DFT results

Ba2TlO [Cmme] | GGA-PBE | volumetric mass density: 5.30 g/cm³ | energy relative to competing phases: 59 meV per atom | atomization energy per atom: 3.63 eV per atom | total DOS at the Fermi energy: 0.56 per eV per atom
tetragonal CrO$_4$Zn$_2$ [I$\bar{4}$2d] | r2SCAN+U | average volume per atom: 12.1 A^3/atom
monoclinic AgO$_6$ScZr$_2$ [P2/m] | r2SCAN meta-GGA | volumetric mass density: 3.96 g/cm³ | energy relative to competing phases: 183 meV per atom | atomization energy per atom: 6.59 eV per atom
tetragonal GaLi$_2$Mo$_5$ [P4/mmm] | GGA-PBE | bulk modulus B: 136 GPa
monoclinic F$_3$LiMn$_3$O$_2$ [C2] | r2SCAN+U | average volume per atom: 12.0 A^3/atom
monoclinic Br$_4$CaSr [P2/c] | HSE06 hybrid DFT | calculated smallest direct gap: 5.84 eV
orthorhombic BrLuS [Cmcm] | r2SCANh | formation energy per atom: -2.28 eV per atom
monoclinic Ba$_3$Bi$_2$O$_9$Te [C2] | r2SCAN meta-GGA | volumetric mass density: 7.36 g/cm³ | energy relative to competing phases: 20 meV per atom
monoclinic BiCs$_2$F$_6$Ga [C2/m] | HSE06 hybrid DFT | calculated band gap E$_g$: 1.30 eV
Li7PbBi [P3m1], no spin | r2SCAN meta-GGA | bulk modulus B: 26 GPa
tetragonal GeO$_6$Si$_2$ [I$\bar{4}$2m] | r2SCAN meta-GGA | average volume per atom: 19.0 A^3/atom
cubic manganese metagermanate (MnGeO$_3$) [Pm$\bar{3}$m] | r2SCAN meta-GGA | formation energy per atom: -1.53 eV per atom
AsF5 [P63/mmc] | r2SCAN+D4 | calculated smallest direct gap: 5.99 eV
cubic AlHgSc$_2$ [Fm$\bar{3}$m] | r2SCAN meta-GGA | formation energy per atom: -0.44 eV per atom
CuTaMo2S6 [P63/mcm] | r2SCAN+rVV10 | average volume per atom: 16.9 A^3/atom
orthorhombic B$_6$Ca$_3$Ni$_2$Rh$_7$ [Cmmm], ISPIN = 1 | r2SCAN meta-GGA | average volume per atom: 12.6 A^3/atom
tetragonal Ge$_2$Ni$_2$Th [I4/mmm] | r2SCAN meta-GGA | formation energy per atom: -0.72 eV per atom
tetragonal CuNi$_7$ [P4/mmm] | r2SCAN meta-GGA | maximum on-site magnetic moment: 0.87 μ_B | magnetic polarization J: 0.65 T | absolute DOS spin polarization at E$_F$: 69 % | magnetic energy difference ΔE = E$_{other}$ − E$_{FM}$ (lowest-energy other order): 100 meV per magnetic atom
tetragonal Cl$_6$CrK$_2$V [I4/m] | r2SCAN+U | volumetric mass density: 2.69 g/cm³ | energy relative to competing phases: 17 meV per atom
orthorhombic AlMnO$_5$Sr$_2$ [Ima2] | r2SCAN meta-GGA | volumetric mass density: 4.77 g/cm³ | energy relative to competing phases: 7 meV per atom | atomization energy per atom: 5.68 eV per atom
rhombohedral Ag$_3$As$_2$K$_3$ [R$\bar{3}$m] | r2SCAN+rVV10 | average volume per atom: 26.9 A^3/atom; vs measured: volume 27.64 Å³/atom (diffraction)
La3Pd3SbP2 [Cmcm] | r2SCAN meta-GGA | magnetic moment per atom: 0.00 μB per atom
orthorhombic Cs$_2$S$_4$Ti [C222$_1$] | r2SCAN+rVV10 | volumetric mass density: 3.69 g/cm³ | energy relative to competing phases: 38 meV per atom | atomization energy per atom: 4.08 eV per atom
monoclinic MgO$_5$PV [C2/c] | GGA-PBE | maximum on-site magnetic moment: 1.46 μ_B | magnetic polarization J: 0.26 T | magnetic energy difference ΔE = E$_{other}$ − E$_{FM}$ (lowest-energy other order): 4 meV per magnetic atom
orthorhombic Bi$_2$F$_5$Li$_3$O$_2$ [Cmc2$_1$] | r2SCAN meta-GGA | calculated smallest direct gap: 4.32 eV
orthorhombic RbS$_3$Ta [Pna2$_1$] | HSE06 hybrid DFT | calculated band gap E$_g$: 0.94 eV
orthorhombic CuInTe$_4$Tl$_4$ [I222] | HSE06 hybrid DFT | calculated smallest direct gap: 1.23 eV
tetragonal CrHfO$_6$Ta [P4$_2$nm] | GGA-PBE | volumetric mass density: 8.02 g/cm³ | energy relative to competing phases: 28 meV per atom | atomization energy per atom: 6.94 eV per atom
orthorhombic Cl$_6$K$_7$Ni$_4$S$_2$ [Cmmm] | r2SCAN meta-GGA | average volume per atom: 22.3 A^3/atom
HgHfF6 [P-6] | r2SCAN meta-GGA | magnetic moment per atom: 0.00 μB per atom
Li2O [P-62m] | r2SCAN meta-GGA | average volume per atom: 7.5 A^3/atom; vs measured: Li2O (Fm-3m): volume 8.26 Å³/atom (diffraction)
monoclinic Ag$_3$F$_8$ [P2$_1$/c] | r2SCAN meta-GGA | magnetic moment per atom: 0.00 μB per atom